DFT results

With PBEsol, we obtain for KAsF₆ (space group R3̄m) a V/N of 14 Å³/atom. When KAsF6 (R-3m) is measured, the volume is 14.11 Å³/atom (diffraction). With SCAN, we obtain for cubic CdTe ((001) plane strained biaxially by +3%) a V/N of 35 Å³/atom. In experiments on unstrained CdTe (F-43m), the volume is 34.01 Å³/atom (diffraction). With WC, we obtain for intermetallic MoAl₂ (space group P4/mmm) a V/N of 19 Å³/atom. Calculations on half-Heusler MgPdSb with PET-OMAD-S (machine-learned potential) yield a V/N of 21 Å³/atom. With PBEsol, we obtain for antifluorite Mg₂Si (-1.5% [001] uniaxial strain) a V/N of 21 Å³/atom. In experiments on unstrained Mg2Si (Fm-3m), the volume is 21.34 Å³/atom (diffraction). With revPBE, we obtain for B2 ScAg (space group Pm3̄m) a V/N of 21 Å³/atom. When it is measured, the volume is 19.86 Å³/atom (diffraction). Calculations on NaTl-type LiAl with r²SCAN yield a V/N of 16 Å³/atom. With LDA, we obtain for α-CsCl a V/N of 31 Å³/atom. In experiments on it, the volume is 35.04 Å³/atom (diffraction). With LDA, we obtain for B2SbP (space group P-4m2) a V/N of 14 Å³/atom. Calculations on zincblende GaAs (space group F4̄3m) with PBE+D3 yield a V/N of 23 Å³/atom. In the lab, GaAs (F-43m) shows a volume of 22.59 Å³/atom (diffraction). With PBEsol, we obtain for Ti2AlN (space group P63/mmc) (+1% biaxial strain in the (0001) plane) a V/N of 13 Å³/atom. With optB86b-vdW, we obtain for ordered Ta₀.₅Nb₀.₅Mo (space group P2/m) a V/N of 17 Å³/atom. Calculations on zircon-type ScPO₄ with PBEsol yield a V/N of 10 Å³/atom. In experiments on ScPO4 (I41/amd), the volume is 10.50 Å³/atom (diffraction). With PBE, we obtain for rutile SnO2 (space group P42/mnm) (at 4 GPa) a V/N of 12 Å³/atom. In the lab, SnO2 (P42/mnm) at ambient pressure shows a volume of 11.92 Å³/atom (diffraction). With PBE, we obtain for Hf2CN (space group R3m) a V/N of 15 Å³/atom. Calculations on Mn2B (space group I4/mcm) with PET-OMAD-S (machine-learned potential) yield a V/N of 8 Å³/atom. Experiment gives it a volume of 9.29 Å³/atom (diffraction).